First-principles data

We ran WC on cubic Li₃Tl (space group Fm3̄m) ((111)-plane biaxial strain: +1%) and found that its calculated energy band gap is 0.00 eV.

When rhombohedral AcKSe₂ (space group R3̄m) ((0001)-plane biaxial strain: -1%) is calculated with r2SCAN+D3(BJ), the calculated energy band gap is 2.82 eV.

We ran GW (G0W0 from PBE) on elpasolite Cs2LiYCl6 (space group Fm-3m) and found that its calculated energy band gap is 7.74 eV. In the lab, it shows a band gap of 7.5 eV (estimate from optical spectroscopy).

When zircon-type scandium vanadate (space group I4₁/amd) is calculated with HSE03, the calculated energy band gap is 3.89 eV. As measured, it has an optical gap of 3.49 eV (77 K, lowest band of the luminescence excitation spectrum).

When cubic NiAg₃ (space group Pm3̄m) is calculated with HSE12s, the calculated energy band gap is 0.00 eV.

When monoclinic cobalt monosilicide (space group P2₁/c) is calculated with MS1, the calculated energy band gap is 0.00 eV.

We ran PBEsol+U on delafossite ScCuO2 (space group R-3m) and found that its calculated energy band gap is 2.95 eV. When ScCuO2 (R-3m) is measured, the optical gap is 3.88 eV (3-layer polytype, powder, UV-vis absorption spectra).

When hexagonal BaPtZn (space group P6₃/mmc) (+2% [112̄0] uniaxial strain, lateral dimensions fixed) is calculated with vdW-DF-cx, the calculated energy band gap is 0.00 eV.

When CdZn4Se4Te (space group R3m) (at 2 GPa) is calculated with LAK, the calculated energy band gap is 0.59 eV.

When In5AlP4Sb2 (space group P3m1) (-0.75% uniaxial strain along [1-100]) is calculated with HSE06, the calculated energy band gap is 0.00 eV.

We ran TPSSh on rhombohedral Sr₂AgSb (space group R3̄m) (remark: doubtful: the step to a band edge, which was taken from another method's bands, may not hold here) and found that its calculated energy band gap is 0.39 eV.

When rhombohedral Mg₂Zn₂SSe₃ (space group R3m) (constrained to the Cd₂Zn₂SSe₃ lattice) is calculated with HSE06, the calculated energy band gap is 2.55 eV.